- Tl$_{2}$Hg$_{3}$Se$_{4}$ (space group C2/c, #15): BEEF-vdW E$_{form}$ -0.21 eV/atom
- perovskite sodium manganese trifluoride: PBE0 E$_{form}$ -2.91 eV/atom
- NaAlGe (space group P4/nmm, #129): vdW-DF2 E$_{form}$ -0.26 eV/atom
- gamma-TiAl (space group P4/mmm): MS2 E$_{form}$ -0.43 eV/atom [experiment: formation enthalpy = -72.7 kJ/mol]
- GdIn$_{3}$ (space group Pm$\bar{3}$m, #221): r²SCAN E$_{form}$ -0.53 eV/atom
- defect chalcopyrite HgGa2Se4 (space group I-4): GGA-PBEsol E$_{form}$ -0.48 eV/atom
- Pd2ZrIn (space group Fm-3m): GGA-PBEsol E$_{form}$ -0.73 eV/atom
- calcite-type vanadium borate (space group R$\bar{3}$c, #167): r²SCAN E$_{form}$ -2.64 eV/atom
- GdPd$_{3}$ (space group Pm$\bar{3}$m, #221): revPBE+D3 E$_{form}$ -0.87 eV/atom [experiment: formation enthalpy = -319 kJ/mol (powder, direct synthesis calorimetry)]
- CsGdHgSe$_{3}$ (space group Cmcm, #63): PBE+D3 E$_{form}$ -1.26 eV/atom
- monazite-type strontium chromate: optB86b-vdW E$_{form}$ -2.58 eV/atom [experiment: formation enthalpy = -1435 kJ/mol (monoclinic)]
- Ce$_{6}$Si$_{4}$S$_{17}$ (space group P$\bar{1}$, #2): DFT-LDA E$_{form}$ -1.42 eV/atom
- Tl$_{2}$Hg$_{3}$Te$_{4}$ (space group C2/c, #15): GGA-PBE E$_{form}$ -0.20 eV/atom
- TeI4 (space group I41/amd): HSE E$_{form}$ -0.12 eV/atom [experiment: TeI4 (phase not stated): formation enthalpy = -35.9 kJ/mol (298.15 K, heat of solution)]
- Re$_{2}$C (space group P6$_{3}$/mmc, #194): BLYP E$_{form}$ 0.05 eV/atom
- KBiSe$_{2}$ (space group R$\bar{3}$m, #166): PBE0 E$_{form}$ -0.85 eV/atom
- B2 HfCo: revPBE+D3 E$_{form}$ -0.39 eV/atom [experiment: formation enthalpy = -95 kJ/mol (experimental value quoted from Guo and Kleppa)]
- L12 LuPt3 (space group Pm-3m): BLYP E$_{form}$ -1.08 eV/atom
- lawsonite (CaAl$_{2}$Si$_{2}$O$_{7}$(OH)$_{2}$·H$_{2}$O) (space group Cmcm, #63): HSEsol E$_{form}$ -2.55 eV/atom [experiment: formation enthalpy = -4846.4 kJ/mol for CaAl2Si2O7(OH)2(H2O), or -2.6437 eV/atom (lawsonite, 298.15 K)]
- wurtzite-stannite Cu$_{2}$MgSiS$_{4}$: r²SCAN+rVV10 E$_{form}$ -0.85 eV/atom
- CsIO$_{3}$ (cesium iodate) (space group R3m, #160): GGA-PBE E$_{form}$ -0.95 eV/atom [experiment: CsIO3 (phase not stated): formation enthalpy = -526.3 kJ/mol (298 K)]
- B2 TiNi (space group Pm-3m): GGA-PBE E$_{form}$ -0.36 eV/atom [experiment: formation enthalpy = -0.351 eV/atom (B2, 298.15 K, calorimetry)]
- Co$_{2}$Al$_{5}$ (space group P6$_{3}$/mmc, #194): HSEsol E$_{form}$ -0.35 eV/atom [experiment: formation enthalpy = -294 kJ/mol (ε)]
- EuB$_{6}$ (europium hexaboride) (space group Pm$\bar{3}$m, #221): revPBE+D3 E$_{form}$ -0.50 eV/atom